rev-vdW-DF2 run on Hg2SeS [P-4m2] finished: bulk modulus K = 49 GPa
r²SCAN run on PtIr3 [Pm-3m] finished: bulk modulus K = 350 GPa
GGA-PBEsol run on Ga [Cmce] finished: bulk modulus K = 61 GPa [observed: bulk modulus = 56.9 GPa (pseudotetragonal, 273 K)]
PET-OMat-S (machine-learned potential) run on CrCo3 [R-3m] finished: bulk modulus K = 162 GPa
r²SCAN run on PdNa2C2 [P-3m1] finished: bulk modulus K = 49 GPa
PET-MAD-S 1.6 (machine-learned potential) run on HfWS4 [Pc] finished: bulk modulus K = 113 GPa
SevenNet-0 (machine-learned potential) run on Ga2PSb [P-4m2], on the lattice of In2PSb finished: bulk modulus K = 9 GPa
GGA-PBEsol run on ZrSi2GeO8 [P-1] finished: bulk modulus K = 249 GPa
SevenNet-0+D3(BJ) (machine-learned potential) run on KLaZr2O6 [P4/mmm] finished: bulk modulus K = 164 GPa
GGA-PBE run on LuCo2GeSi [I4mm] finished: bulk modulus K = 142 GPa
GGA-PBE run on NbC (niobium(IV) carbide) [P63/mmc] finished: bulk modulus K = 296 GPa [observed: NbC (Fm-3m): bulk modulus = 281 GPa (powder, synchrotron X-ray diffraction in a diamond anvil cell to 38 GPa)]
GFN1-xTB (tight binding) run on SiGe [P3m1] finished: bulk modulus K = 77 GPa
LDA run on galena (lead sulphide) [Fm-3m] finished: bulk modulus K = 65 GPa [observed: bulk modulus = 58.6 GPa (295 K, Voigt-Reuss-Hill average of measured elastic constants)]
GGA-PBEsol run on Pd2ThH2 [P6/mmm] finished: bulk modulus K = 147 GPa
SevenNet-0 (machine-learned potential) run on Cd2HgS3 [Imm2] finished: bulk modulus K = 49 GPa
rigid-ion Morse (force field) run on SnZrBa2O6 [P4/mmm] finished: bulk modulus K = 167 GPa
SevenNet-0 (machine-learned potential) run on HfZn2GeO6 [R3] finished: bulk modulus K = 196 GPa
SevenNet-0 (machine-learned potential) run on AuPb2Ga2 [Aea2] finished: bulk modulus K = 41 GPa
PET-OMAD-S (machine-learned potential) run on Bi2NbTa [Pc] finished: bulk modulus K = 118 GPa
PET-OMAD-S (machine-learned potential) run on Sc3BAlN5 [Cm] finished: bulk modulus K = 181 GPa
LAK run on Ta (tantalum metal) [Im-3m] finished: bulk modulus K = 194 GPa [observed: bulk modulus = 196.3 GPa]
PET-OMat-S+D3(BJ) (machine-learned potential) run on Mg3SSeTe [P3m1] finished: bulk modulus K = 46 GPa
PET-OMAD-S (machine-learned potential) run on Cd3PAs [Cmme] finished: bulk modulus K = 58 GPa
PET-MAD-S 1.6+D3(BJ) (machine-learned potential) run on marcasite-type ruthenium diphosphide finished: bulk modulus K = 148 GPa
r²SCAN run on MgHfO3 (magnesium hafnate) [R3m] finished: bulk modulus K = 133 GPa
GGA-PBEsol run on Al4PAs3 [Pmm2] finished: bulk modulus K = 76 GPa
MACE-MPA-0 (machine-learned potential) run on RuCoPtSi6 [Cmcm] finished: bulk modulus K = 149 GPa
GGA-PBEsol run on In2AlSb2As [P3m1] finished: bulk modulus K = 50 GPa
SevenNet-0 (machine-learned potential) run on GaYN2 [P-4m2] finished: bulk modulus K = 111 GPa
RPBE+D3 run on WZ aluminum arsenide finished: bulk modulus K = 71 GPa [observed: AlAs (F-43m): bulk modulus = 75.3 GPa]
GGA-PBEsol run on CdPt7 [Fm-3m] finished: bulk modulus K = 260 GPa
SevenNet-0 (machine-learned potential) run on AgCuAl2 [P3m1] finished: bulk modulus K = 102 GPa